Simulation summary

[PBEsol] AgZnPS4 (I-4): atomic volume = 21.4 Å3/atom [expt.: AgZnPS4 (Pna21): volume = 20.59 Å³/atom (diffraction)]